- EuBa8B6N12 (space group Pm-3m): hybrid DFT (HSE06) calculated band gap 1.94 eV
- RuNb3 (space group P4/mmm): DFT (r2SCAN) calculated band gap 0.00 eV
- Ti2Al5NaO12 (space group Pbam): hybrid DFT (HSE06) calculated band gap 4.50 eV
- Ba2BiTaS6 (space group C2/m): hybrid DFT (HSE06) calculated band gap 1.52 eV
- Ca2Ir2Zn3Ga (space group Cm): DFT (r2SCAN) calculated band gap 0.00 eV
- Cr4GaC2P (space group P-6m2): DFT (r2SCAN) calculated band gap 0.00 eV
- BiLu3O3 (space group C2/m): GW (G0W0 from HSE06) calculated band gap 0.85 eV
- Ag2TeBr6 (space group R-3): hybrid DFT (HSE06) calculated band gap 2.86 eV
- PuCe2CaN4 (space group Imma): hybrid DFT (HSE06) calculated band gap 0.00 eV
- ZnY4Te3 (space group Cmmm): hybrid DFT (HSE06) calculated band gap 0.00 eV
- Ga2CuLiS4 (space group I-4): hybrid DFT (HSE06) calculated band gap 2.95 eV
- Cu2Pd5Mn (space group I4/mmm): DFT (r2SCAN) calculated band gap 0.00 eV
- orthorhombic Sb2Se3 (space group Pnma): hybrid DFT (HSE06) calculated band gap 1.41 eV [measured: band gap 1.29 eV (orthorhombic, (Sb4Se6)n ribbons along c, single crystal, 300 K, optical absorption)]
- rhodium monotelluride (space group P6_3/mmc): hybrid DFT (HSE06) calculated band gap 0.00 eV
- C2H6AlCl3Se (space group Pbcm): hybrid DFT (HSE06) calculated band gap 5.98 eV
- GaAl3N4 (space group Pmn21): GW (G0W0 from r2SCAN) calculated band gap 5.59 eV [measured: Al0.75Ga0.25N (alloy, wurtzite, P63mc): band gap 5.25 eV (film, 300 K, deep-UV photoluminescence)]